DFT results

We ran PBEsol on ordered Cd0.5Zn0.5Te (P3m1) (at 1.5 GPa) and found that its theoretical energy band gap is 0.80 eV.
We ran PBE on a sheet of Bi4SeTe5 and found that its theoretical direct gap Eg,dir is 1.212 eV.
When Mo3TaS8 (Imm2) is calculated with LDA, the density of states N(E) averaged over approximately EF ± 0.4 eV is 0.274 states/eV per atom.
When Ga5In2As2Sb5 (Cm) (biaxial ε∥ = -1%, (100) plane) is calculated with PBEsol, the longest Ga bond length in the first coordination shell is 2.658 Å and the strain along the (100) plane normal is 0.678 %.
We ran PBE on W4Se3Te5 (P3m1) (+1.6% biaxial strain in the (0001) plane, other dimensions held) and found that its effective mass of electrons is 0.52 m₀.
When ordered Cu3P0.5As0.5 (P4/mmm) is calculated with PBEsol, the mean atomic volume is 12.1 A^3/atom.
We ran HSE06@PBE on ordered Ge0.5Sn0.5O (P4mm) and found that its theoretical direct gap Eg,dir is 2.612 eV.
When Mn3CdTe4 (P-3m1) (ε_[11-20] = +3%, uniaxial) is calculated with SevenNet-0 (machine-learned potential) (remark: not the ground state), the energy relative to the unstrained structure is 2.531 meV/atom and the axial stress under uniaxial loading (tensile positive) is 1.115 GPa.
We ran PBEsol on an atomically thin sheet of InTe and found that its electron affinity is 3.87 eV.
We ran MACE-MPA-0 (machine-learned potential) on NbZrPb2O6 (P4/mmm) (ε_[001] = -2.25%, uniaxial) and found that its energy relative to the unstrained structure is 5.291 meV/atom and its axial stress under uniaxial loading (tensile positive) is -5.458 GPa.
We ran PBE on Ti4W3IrSi8 (Pm) (+1% uniaxial strain along [010]) and found that its theoretical energy band gap is 0.00 eV.
We ran GFN1-xTB (tight binding) on Ge2Si5 (R3m) and found that its mean atomic volume is 22.6 A^3/atom.
When AlScO3 (R-3c) is calculated with PBE, the lowest Γ-point phonon frequency excluding acoustic modes (imaginary reported as negative) is -203.7 1/cm.
We ran PBEsol on NaK2Cl3 (P-3m1) (P-3m1 ordered phase, 17% dissimilar pairs) and found that its theoretical energy band gap is 4.70 eV.
We ran PBEsol on GaCuCoSb (Pmc21) (biaxial ε∥ = +2%, (001) plane) and found that its theoretical energy band gap is 0.00 eV.
When Hg5ZnTe6 (P31m) is calculated with Stillinger-Weber (force field), the mean atomic volume is 32.8 A^3/atom.
We ran PBE+D3(BJ) on BiAlSe2Te (R3m) and found that its theoretical density is 6.586 g/cm³, its average nearest-neighbor distance is 2.765 Å, its lattice parameter a is 3.991 Å, its unit cell dimension c is 28.60 Å and its mean distance d_avg of the 6 nearest atoms from the Al site is 2.735 Å.
When Ta3Zr2NbN3 (Cm) (+1% biaxial strain in the (001) plane) is calculated with PET-OMat-S (machine-learned potential), the mean atomic volume is 14.4 A^3/atom.
When rhombohedral NbKO3 (ε_[0001] = +2%, uniaxial) is calculated with GW (G₀W₀@PBE), the theoretical direct gap Eg,dir is 4.965 eV.
When NiCo2 (I4/mcm) is calculated with PET-OMat-S (machine-learned potential), the c11 is 200.2 GPa, the c12 is 221.1 GPa, the c13 is 121.2 GPa, the c33 is 307.9 GPa and the c44 is 61.27 GPa.
When CaTeO4 (Cmcm) is calculated with MACE-MPA-0 (machine-learned potential), the E_form is -1.83 eV/atom.
When SrNi2Bi2O8 (R-3) is calculated with r²SCAN, the net magnetization is 0.00 μ_B/atom.
We ran PET-OMAD-S (machine-learned potential) on Al4PAs2Sb (I-42m) and found that its G_VRH is 36.05 GPa, its aggregate Young's modulus Y (VRH) is 91.43 GPa, its c11 is 98.18 GPa, its c12 is 48.84 GPa, its c13 is 50.00 GPa and its c33 is 97.73 GPa.
We ran PBE on Al2EuSi2 (P-3m1) (ε_[0001] = +1.5%, uniaxial) and found that its mean atomic volume is 21.5 A^3/atom. In experiments on unstrained Al2EuSi2 (P-3m1), the volume is 21.98 Å³/atom (293 K, diffraction).